* monoclinic aluminum (space group Cm): r2SCAN meta-GGA cell volume per atom 17.7 Å3/atom; vs experimental value: Al (Fm-3m): volume 16.41 Å³/atom (diffraction)